Simulation summary

Formula, Symmetry, System, experiment, Method, Remark, Result
w-BN, -, "biaxial ε∥ = -1%, (10-10) plane", -, GGA-PBEsol, -, energy difference ΔE with respect to the unstrained lattice 4.103 meV atom⁻¹; avg. in-plane stress (+ = tension) -10.86 GPa
CdSnO2, "P4/nmm, no. 129", at 2 GPa, -, rev-vdW-DF2, -, lattice parameter along the a axis 4.025 angstrom; length of lattice vector c 7.720 angstrom; ρ_calc 6.988 g/cm^3; mean NN distance 2.235 angstrom; shortest bond length from Sn to its first coordination sphere 2.285 angstrom; longest Sn bond length in the first coordination shell 2.285 angstrom
Pb2GaNbO6, "P4/mmm, no. 123", -, -, GGA-PBEsol, -, ρ_calc 8.930 g/cm^3; mean NN distance 2.109 angstrom; lattice parameter along the a axis 3.971 angstrom; length of lattice vector c 7.935 angstrom; average distance from the Ga site to its 6 nearest neighbors 1.991 angstrom
half-Heusler MgCuSb, "F-43m, no. 216", "biaxial ε∥ = -0.75%, (001) plane", unstrained MgCuSb (F-43m): volume = 19.55 Å³/atom (diffraction), GGA-PBE, -, mean atomic volume 20.1 Å³ per atom
Sr2ZnS3, "Pnma, no. 62", "+2.4% biaxial strain in (001), no Poisson relaxation", -, PET-OMAD-S (machine-learned potential), -, energy difference ΔE with respect to the unstrained lattice 9.313 meV atom⁻¹; avg. in-plane stress (+ = tension) 2.543 GPa
YLaCl6, "P-6, no. 174", -, -, r²SCAN, -, mean atomic volume 25.3 Å³ per atom
Nb5Si3, "P6_3/mcm, no. 193", at 6 GPa, -, GGA-PBE, -, volumetric change -2.983 %
ordered InCl0.5Br0.5, -, sheet, -, GGA-PBE, -, computed energy gap 2.30 eV
Pb3Si, "P6_3mc, no. 186", -, -, PET-OMat-S (machine-learned potential), -, modulus of rigidity (Hill average) 4.61 GPa; Hill Young's modulus EH 13.13 GPa; C11 33.26 GPa; C12 23.11 GPa; C13 32.17 GPa; C33 41.66 GPa
In6P5As, R3, -, -, GGA-PBE, -, mean atomic volume 26.9 Å³ per atom
Zr2NbN3, P-6m2, -, -, GGA-PBEsol, doubtful: it includes the strain energy of another functional's geometry, enthalpy of formation -1.69 eV atom⁻¹
Heusler Co2MnSi, "Fm-3m, no. 225", shear strain of +4.5% between the [110] and [001] directions, "unstrained Co2MnSi (Heusler, Fm-3m): ordered moment = 3.57 μB (for Mn)", GGA-PBE, -, DOS within ~0.2 eV of EF 0.293 states/eV per atom; average band velocity magnitude at EF 5.322 10⁵ m/s; degree of spin polarisation around EF 99.21 %; maximum local spin moment 2.835 Bohr magnetons